Q: What does HSE06 hybrid DFT give for alpha-molybdenum monoboride (sheared by +1.5% between the [110] and [001] axes)?
A: The computed bandgap energy is 0.00 eV.
In the lab, unstrained MoB (α, I41/amd) shows a band gap of 0 eV (metallic, no gap).

Task: estimate the rev-vdW-DF2 result for YLuF2Cl4 (C2).
Answer: computed bandgap energy 4.58 eV

Task: estimate the MS-B86bl result for Y2ZrN3 (P-3m1) (under an applied pressure of 4 GPa).
Answer: computed bandgap energy 0.00 eV

Task: estimate the r2SCAN meta-GGA result for ruthenium monosilicide (P4/nmm) (in the unit cell of PtSi).
Answer: computed bandgap energy 0.00 eV
In the lab, unstrained RuSi (P213) shows a band gap of 0.31 eV (activated resistivity).

Q: What does HSEsol give for alpha-tin monosulfide (under an applied pressure of 4 GPa)?
A: The computed bandgap energy is 0.81 eV.
When SnS (orthorhombic, Pnma) at ambient pressure is measured, the band gap is 1.07 eV (ceramic).

Task: estimate the HSE06 hybrid DFT result for CaMgPtGe2 (I-4m2).
Answer: computed bandgap energy 0.00 eV

Q: What does HSE06 hybrid DFT give for Zr2ReRh (P4/mmm) (in the unit cell of Zr2FeRh)?
A: The computed bandgap energy is 0.00 eV.

Task: estimate the HSE06 hybrid DFT result for Ba2Ag2S2Se (C2/m).
Answer: computed bandgap energy 1.95 eV

Q: What does HSE06 hybrid DFT give for Ag2CdSnS2Se2 (C2)?
A: The computed bandgap energy is 1.08 eV.

Task: estimate the AM05 result for Cu4TiTe2S2 (Fmm2).
Answer: computed bandgap energy 0.80 eV

Task: estimate the PBE0 result for RbAu3Si (R3m) (remark: doubtful).
Answer: computed bandgap energy 0.91 eV

Q: What does HSE06+D3(BJ) give for Al4Te4BrClI2 (P1)?
A: The computed bandgap energy is 2.59 eV.

Q: What does HSE06 hybrid DFT give for HfTiGe2O8 (I-4) (under an applied pressure of 8 GPa)?
A: The computed bandgap energy is 4.43 eV.

Q: What does HSE06 hybrid DFT give for La2RuLi3 (R-3m)?
A: The computed bandgap energy is 0.00 eV.

Q: What does PBEsol0 give for Sr4SnAs (Cmcm) (remark: doubtful)?
A: The computed bandgap energy is 0.47 eV.

Task: estimate the HSE06 hybrid DFT result for ZnSiP2 (P-4m2).
Answer: computed bandgap energy 1.47 eV
Experiment gives ZnSiP2 (chalcopyrite, I-42d) a band gap of 2.07 eV.

Task: estimate the HSE06+D3(BJ) result for In2Ga2STe3 (P3m1) (-1.5% biaxial strain parallel to (0001)).
Answer: computed bandgap energy 1.12 eV

Task: estimate the DD-RSH-CAM result for Mg3ZnO4 (Pmmm) (-1% [010] uniaxial strain).
Answer: computed bandgap energy 6.71 eV

Q: What does r2SCAN meta-GGA give for Mg2Cd2Se3S (P1) (remark: doubtful: two programs disagree under PBEsol)?
A: The computed bandgap energy is 1.82 eV.

Q: What does r2SCAN50 give for Ba4Se2STe (Pmmm)?
A: The computed bandgap energy is 4.79 eV.

Task: estimate the HSE06 hybrid DFT result for PbGe5 (Imm2).
Answer: computed bandgap energy 0.00 eV

Task: estimate the SCAN0 result for yttrium(III) selenide (C2/m) (+3% (001) biaxial strain, out-of-plane dimension fixed).
Answer: computed bandgap energy 3.16 eV

Task: estimate the v2-sregTM result for Mn2Ga2S5 (P-3m1) (remark: not the ground state).
Answer: computed bandgap energy 0.00 eV
Experimentally, it has a band gap of 1.58 eV (powder, diffuse reflectance).

Q: What does HSE06 hybrid DFT give for Ba2ZnSi (R3m)?
A: The computed bandgap energy is 0.00 eV.

Q: What does RS-DDH give for BaZnBO3F (P-6)?
A: The computed bandgap energy is 7.01 eV.
In experiments on it, the optical gap is 5.56 eV (UV cut-off).

Task: estimate the HISS+SOC result for HfTiNbPd (P4mm).
Answer: computed bandgap energy 0.00 eV

Task: estimate the r2SCAN+SOC result for TaGa (P2_1/m).
Answer: computed bandgap energy 0.00 eV

Q: What does HSE06 hybrid DFT give for Ba4Zn (I4/mmm)?
A: The computed bandgap energy is 0.00 eV.

Q: What does OFR2 give for Y3TiO (Pm-3m) (in the unit cell of Y3ZrO)?
A: The computed bandgap energy is 0.00 eV.

Task: estimate the HSE06 hybrid DFT result for barium hexafluorosilicate (R-3m).
Answer: computed bandgap energy 10.04 eV

Task: estimate the HSE06 hybrid DFT result for Nb5Ni (Cmmm) (+2% (001) biaxial strain, out-of-plane dimension fixed).
Answer: computed bandgap energy 0.00 eV

Task: estimate the GW (G0W0 from PBEsol) result for Ga2S2Te (Cc) (-1.5% [100] uniaxial strain).
Answer: computed bandgap energy 2.75 eV